Simulation summary

r2SCAN predicts that face-centered cubic titanium (under biaxial strain of -0.8% in the (111) plane) has a density of states within about 0.2 eV of the Fermi level of 1.551 states/eV per atom, a mean Fermi velocity of 3.524 10⁵ m/s, a Drude plasma energy (mean over directions) of 5.720 eV, a Drude plasma energy (in the basal plane) of 5.702 eV, a Drude plasma energy (along c) of 5.757 eV and a resistivity times mean free path, ρλ (mean over directions) of 5.832 10⁻¹⁶ Ω m². When unstrained Ti (P63/mmc) is measured, the plasma energy is 2.52 eV (Drude fit by eye to infrared optical constants).
PBEsol predicts that Ti$_2$AlN MAX phase has a density of states within about 0.2 eV of the Fermi level of 0.461 states/eV per atom.
vdW-DF2 gives bcc sodium (under biaxial strain of -0.5% in the (110) plane) a density of states within about 0.2 eV of the Fermi level of 0.423 states/eV per atom, a mean Fermi velocity of 11.52 10⁵ m/s, a Drude plasma energy (mean over directions) of 6.275 eV, a resistivity times mean free path, ρλ (mean over directions) of 13.77 10⁻¹⁶ Ω m², an energy relative to the unstrained cell of -0.004 meV/atom and a mean in-plane stress, positive in tension of -0.044 GPa. As measured, unstrained Na (Im-3m) has a plasma energy of 5.7 eV (by fitting optical data).
r2SCAN predicts that beta-tin [#141] has a density of states within about 0.2 eV of the Fermi level of 0.444 states/eV per atom, a mean Fermi velocity of 13.31 10⁵ m/s, a Drude plasma energy (mean over directions) of 9.047 eV, a Drude plasma energy (in the basal plane) of 9.259 eV, a Drude plasma energy (along c) of 8.606 eV and a resistivity times mean free path, ρλ (mean over directions) of 8.585 10⁻¹⁶ Ω m².
PBEsol predicts that rutile ruthenium dioxide has a density of states within about 0.2 eV of the Fermi level of 0.566 states/eV per atom, a Drude plasma energy (mean over directions) of 3.633 eV, a Drude plasma energy (in the basal plane) of 3.612 eV, a Drude plasma energy (along c) of 3.674 eV, a resistivity times mean free path, ρλ (mean over directions) of 11.73 10⁻¹⁶ Ω m² and a resistivity times mean free path, ρλ (in the basal plane) of 12.14 10⁻¹⁶ Ω m². When it is measured, the plasma energy is 5.22 eV (Drude term of Drude-Lorentz fit, bulk) and the plasma energy is 3.16 eV (in the basal plane, for light polarised along a, at 10 K and at room temperature, from optical reflectivity, on a single crystal).
r2SCAN gives tetragonal LiTlO$_2$ [#141] (same cell size and shape as LiScO$_2$) a density of states within about 0.2 eV of the Fermi level of 0.047 states/eV per atom.
AM05 gives WC-type niobium nitride (at a pressure of 3 GPa) a density of states within about 0.2 eV of the Fermi level of 0.119 states/eV per atom, a Drude plasma energy (mean over directions) of 1.708 eV, a Drude plasma energy (in the basal plane) of 1.823 eV, a resistivity times mean free path, ρλ (mean over directions) of 54.87 10⁻¹⁶ Ω m², a resistivity times mean free path, ρλ (in the basal plane) of 49.12 10⁻¹⁶ Ω m² and a resistivity times mean free path, ρλ (along c) of 71.64 10⁻¹⁶ Ω m². When NbN (Fm-3m) is measured, the plasma energy is 7.17 eV (film, 295 K, Drude-Lorentz fit to published optical spectra) and the plasma energy is 10.6 eV (film, ellipsometry).
r2SCAN predicts that trigonal Pt$_2$CuAl [#156] has a density of states within about 0.2 eV of the Fermi level of 0.342 states/eV per atom, a mean Fermi velocity of 6.617 10⁵ m/s, a shear modulus (Hill average) of 72.80 GPa, a Young's modulus (Hill average) of 194.4 GPa, an elastic constant C11 of 313.2 GPa and an elastic constant C12 of 149.4 GPa.
PBE predicts that PtSn2 [Fm-3m] (on the lattice of PtAl2) has a density of states within about 0.2 eV of the Fermi level of 0.278 states/eV per atom and a mean Fermi velocity of 7.594 10⁵ m/s.
PBEsol gives tetragonal AgRu$_3$ [#139] a density of states within about 0.2 eV of the Fermi level of 1.280 states/eV per atom, a mean Fermi velocity of 3.701 10⁵ m/s, a shear modulus (Hill average) of 131.8 GPa, a Young's modulus (Hill average) of 340.7 GPa, an elastic constant C11 of 393.3 GPa and an elastic constant C12 of 222.4 GPa.
PBE predicts that Rh [Fm-3m] has a density of states within about 0.2 eV of the Fermi level of 1.356 states/eV per atom and a mean Fermi velocity of 5.905 10⁵ m/s.
r2SCAN predicts that orthorhombic VW$_2$MoC$_4$ [#25] has a density of states within about 0.2 eV of the Fermi level of 0.392 states/eV per atom, a shear modulus (Hill average) of 228.2 GPa, a Young's modulus (Hill average) of 565.1 GPa, a Poisson's ratio (Hill average) of 0.238, a longitudinal speed of sound in a polycrystal of 7.585 km/s and a transverse speed of sound in a polycrystal of 4.446 km/s.
PBE predicts that AlB2-type yttrium diboride has a density of states within about 0.2 eV of the Fermi level of 0.323 states/eV per atom and a mean Fermi velocity of 6.043 10⁵ m/s.
PBEsol+D3(BJ) gives trigonal HgBe$_2$P$_2$ [#164] a density of states within about 0.2 eV of the Fermi level of 0.224 states/eV per atom.
LDA predicts that trigonal TaHfC$_2$ [#164] has a density of states within about 0.2 eV of the Fermi level of 0.290 states/eV per atom, a mean Fermi velocity of 6.060 10⁵ m/s, a shear modulus (Hill average) of 173.4 GPa, a Young's modulus (Hill average) of 431.6 GPa, an elastic constant C11 of 520.4 GPa and an elastic constant C12 of 141.6 GPa. Experimentally, TaHfC2 (alloy, Fm-3m) has a Young's modulus of 523.8 GPa.
revPBE predicts that tetragonal MoCoRhCu [#119] has a density of states within about 0.2 eV of the Fermi level of 0.832 states/eV per atom and a mean Fermi velocity of 3.032 10⁵ m/s.